DFT results

1. CaNb2O4 [Pbcm, no. 57]: DFT (r2SCAN) V/N 12.6 A^3/atom [measured: volume = 12.55 Å³/atom (diffraction)]
2. AlWO4 [C2/m, no. 12]: DFT (r2SCAN) V/N 9.9 A^3/atom [measured: volume = 9.78 Å³/atom (diffraction)]